When rhombohedral COS in R3m (pressurized to 2 GPa) is calculated with DD-r²SCANH, the computed smallest direct gap is 7.906 eV.
We ran HSE06@PBE on β-berlinite (AlPO₄) and found that its computed smallest direct gap is 7.487 eV.
When rhombohedral Cd₄S₃ in R3̄m is calculated with r2SCAN meta-GGA, the density of states within about 0.2 eV of the Fermi level is 0.126 states/eV per atom.
When tetragonal Cs₂RbNbOF₅ in I4mm (+2% biaxial strain parallel to (100)) is calculated with TM, the density of states within about 0.2 eV of the Fermi level is 0.550 states/eV per atom.
We ran DD-RSH-CAM on 4H-SnS₂ (pressurized to 6 GPa) and found that its computed band gap is 1.71 eV. Measurements on SnS2 (4-layer polytype, P63mc) at ambient pressure find a band gap of 2.22 eV (optical absorption).
We ran DFT (PBEsol) on orthorhombic MnCr₅ in Cmmm and found that its formation energy is 0.01 eV per atom.
When orthorhombic ZrGeO₄ in Cmmm is calculated with DFT-LDA, the computed smallest direct gap is 1.424 eV.
When SnSSe in Pmc21 is calculated with MS0 (remark: doubtful: it includes the strain energy of another functional's geometry), the energy relative to the Pmn21 order is 2.172 meV/atom.
We ran DFT (PBEsol) on tetragonal HfRh in P4/mmm (at the lattice parameters of TiRh) and found that its density of states within about 0.2 eV of the Fermi level is 0.816 states/eV per atom, its mean Fermi velocity is 5.370 10⁵ m/s, its shear modulus (Hill average) is 68.65 GPa, its Young's modulus (Hill average) is 193.3 GPa, its elastic constant C11 is 416.6 GPa and its elastic constant C12 is 282.6 GPa.
When cubic Ni₃AuO in Pm3̄m is calculated with PET-MAD-S 1.6 (machine-learned potential), the volume is 11.3 Å³ per atom.
When monoclinic Tl₂SnF₂Cl₄ in C2/m (-1% biaxial strain parallel to (001)) is calculated with rev-vdW-DF2, the volume is 24.6 Å³ per atom.
When tetragonal AgSc₂CSn in P4/mmm is calculated with r²SCAN-L, the volume is 18.1 Å³ per atom.
We ran HSE03 on trigonal HfSn₃S₆Se₂ in P3m1 (-1.5% biaxial strain parallel to (101̄0)) and found that its computed band gap is 0.85 eV.
We ran HSE06 hybrid DFT on Ni6Cu2SnPb11 in Pm and found that its computed band gap is 0.00 eV.
When tetragonal Nb₄Sn₃ in I4/mmm is calculated with r2SCAN meta-GGA, the formation energy is -0.15 eV per atom.
We ran r2SCAN meta-GGA on V6C3P in R3 and found that its formation energy is -0.53 eV per atom.